DFT results

TaMo₅ in Cmmm, No. 65, Pb dopant on a Mo site (next to 4 Mo and 4 Ta), 20% Pb doping; DFT-PBEsol; density of states within about 0.4 eV of the Fermi level 0.862 states/eV per atom
SnO in Pmn2₁, No. 31, isolated sheet, number of layers: 2; SCAN; calculated band gap 2.38 eV; vs experimental value: SnO (P4/nmm): optical gap 4.2 eV (nanostructure, 1 layer, electron energy-loss onset)
ordered Ge₀.₅Si₀.₅O₂ in C222₁, No. 20, (110) slab, thickness t = 15.2 Å; DFT-PBE; calculated band gap 3.94 eV
LiCoF₄ in P2₁/c, No. 14, neutral Li vacancy, supercell size: 36 atoms, reference: pure elements; r2SCAN+rVV10 (remark: not the ground state; doubtful: it includes the strain energy of another functional's geometry); formation energy 7.21 eV
PtS₂ in P3̄m1, No. 164, isolated sheet, number of layers: 3; hybrid DFT (HSE06); ionization energy 5.85 eV
La₂MnGa₆ in Fm3̄m, No. 225; DFT-PBEsol; bulk modulus 83 GPa
ordered InTe₀.₂₅Se₀.₅S₀.₂₅ in Pm, No. 6; PBE+D3(BJ); hole mass (harmonic mean over directions) 0.138 m_e
Hf₂S in P6₃/mmc, No. 194, (101̄0) slab, thickness t = 11.6 Å; DFT-PBEsol; work function 3.98 eV
MgS in P3m1, No. 156, neutral Mg vacancy (site 6 of 8), 64-atom supercell, Mg-rich conditions; optB86b-vdW (remark: doubtful: it includes the strain energy of another functional's geometry); formation energy 6.07 eV
LuF3 in P-3m1, (11-20) surface, 3.9 Å film; hybrid DFT (HSE06); calculated smallest direct gap 9.666 eV
cubic CdTe, (110) slab, thickness t = 11.7 Å; PBEsol+D3(BJ); ionization energy 5.31 eV; vs experimental value: ionisation energy 5.78 eV ((110) face)
ordered In₀.₂₅Ga₀.₇₅Se, Zn dopant on an In site in a sheet, substituted fraction x = 1/4; DFT (r2SCAN) (remark: doubtful); ionization energy 5.72 eV